Within DFT-r2SCAN, KIn$_2$VN$_4$ (P3$_1$21) is found to have a modulus of rigidity (G) of 60 GPa and a Young's modulus of 154 GPa.
Within DFT-r2SCAN, GdMgAlO4 (Pmc21) is found to have a modulus of rigidity (G) of 106 GPa and a Young's modulus of 267 GPa.
Within DFT-r2SCAN, YNi$_4$Sn (F$\bar{4}$3m) is found to have a modulus of rigidity (G) of 49 GPa and a Young's modulus of 131 GPa.
NaY$_2$Al$_7$C$_7$ (P$\bar{3}$m1) was studied in DFT-r2SCAN, where its modulus of rigidity (G) equals 107 GPa and its Young's modulus equals 252 GPa.
Within DFT-r2SCAN, Ni$_3$Ge$_2$Si (P2$_1$/c) is found to have a modulus of rigidity (G) of 76 GPa and a Young's modulus of 198 GPa.
Within DFT-r2SCAN, Nb2Re (I4/mmm) is found to have a modulus of rigidity (G) of 111 GPa and a Young's modulus of 289 GPa.
FeReO$_5$ (P4/n) was studied in r2SCAN+U+rVV10, where its modulus of rigidity (G) equals 28 GPa and its Young's modulus equals 67 GPa.
Within r2SCAN+rVV10, Mg$_3$In$_2$Cl$_8$ (P6$_3$mc) is found to have a modulus of rigidity (G) of 9 GPa and a Young's modulus of 22 GPa.
Within DFT-r2SCAN, CsInW2O8 (P-3m1) is found to have a modulus of rigidity (G) of 18 GPa and a Young's modulus of 44 GPa.
Hf$_2$Pt$_2$SnGe (R3m) was studied in r2SCAN+rVV10, where its modulus of rigidity (G) equals 71 GPa and its Young's modulus equals 186 GPa.
Ni$_2$TiRe$_2$TeO$_{14}$ (P3) was studied in r2SCAN+U+rVV10, where its modulus of rigidity (G) equals 37 GPa and its Young's modulus equals 92 GPa.
When Mg2Sn (Fm-3m) is measured, the shear modulus is 34.2 GPa (single crystal, isotropic average of measured single-crystal elastic constants). Within DFT-r2SCAN, antifluorite Mg$_2$Sn is found to have a modulus of rigidity (G) of 37 GPa and a Young's modulus of 87 GPa.